First-principles data

crystal, symmetry, theory, average volume per atom [Å3/atom], experiment
trihafnium tetranitride, "R-3m, No. 166", PET-OMat-S (machine-learned potential), 12.1, Hf3N4 (I-43d): volume = 10.75 Å³/atom (diffraction)